Formula, Space group, Case, expt., Functional, Result
Ca2HgGa, Fm-3m, -, -, r2SCAN meta-GGA, transport spin polarisation Pt (negative for minority spin) 0.0 %
TiO(SO4), P4/n, -, -, HSE06 hybrid DFT, theoretical VBM–CBM gap 5.07 eV
Rb2NaTlF6, "Fm-3m, #225", -, -, HSE06 hybrid DFT, theoretical minimum vertical gap between the valence and conduction bands 5.74 eV
ε-gallium(II) selenide, -, -, "smallest direct gap = 2.02 eV (2H epsilon layered hexagonal, 300 K, optical absorption)", HSE06 hybrid DFT, theoretical minimum vertical gap between the valence and conduction bands 1.60 eV
Na2Li2SeS, "P-6m2, #187", -, -, r2SCAN+rVV10, shear modulus G 23.4 GPa; tensile modulus 56.7 GPa
barium hydroxybromide, "P63mc, #186", -, -, r2SCAN meta-GGA, density ρ 4.08 g/cc; decomposition energy ΔEd (compound minus competing phases) 18 meV atom⁻¹; cohesive energy of the solid 4.33 eV atom⁻¹
Ga4As3P, P-43m, -, "Ga4As3P (alloy, F-43m): band gap = 1.72 eV (film, photoluminescence)", HSE06 hybrid DFT, theoretical minimum vertical gap between the valence and conduction bands 1.76 eV
cubic double perovskite barium magnesium tungstate, -, -, -, "a calculation of effective masses (r2SCAN on HSE06's structure, without spin-orbit coupling)", mh* along the lightest direction 2.27 m_0; effective hole mass mh* along the direction of largest mass 2.27 m_0; energy separation between the highest and second-highest valence bands at the VBM k-point 0.00 eV; minimum CB to CB+1 separation ΔE_min around the CBM 0.77 eV; minimum energy spacing between the highest and second-highest valence bands near the band edge 0.00 eV
NiGeSe, "P21/c, #14", -, -, r2SCAN+rVV10, ΔEf -0.35 eV atom⁻¹
antimony(III) oxychloride, "P21/m, #11", -, "SbOCl (P21/c): density = 4.36 g/cm³ (single crystal, X-ray density from cell, X-ray diffraction)", r2SCAN+D4, density ρ 4.28 g/cc
TlGaSn2Te6, "P1, #1", -, -, r2SCAN+rVV10, ΔEf -0.25 eV atom⁻¹
HfSeS, P3m1, -, -, r2SCAN+rVV10, volume 23.8 Å3/atom
LaCuZnP2, "P3m1, #156", -, -, DFT (PBE), ΔEf -0.80 eV atom⁻¹
IrO3, Cmcm, -, -, HSE06+D3, ΔEf -0.07 eV atom⁻¹
Li4HfTe2I4, P2/m, -, -, r2SCAN meta-GGA, magnetization M 0.00 μB per atom
Rb2Ge2O5, "R32, #155", gap: G0W0, -, the Bethe-Salpeter equation (on r2SCAN's bands), BSE binding energy of the lowest singlet exciton 1.212 eV; energy offset ΔE of the lowest optically bright exciton from the lowest singlet state 0.000 meV; offset above S1 of the lowest singlet exciton that is not optically dark 0.000 meV; total oscillator strength per unit volume of the lowest-energy bright exciton 0.69 per nm³; polarization-maximized oscillator strength of the lowest bright excitonic transition 1.0 per nm³; singlet–triplet exchange splitting of the lowest exciton 294.4 meV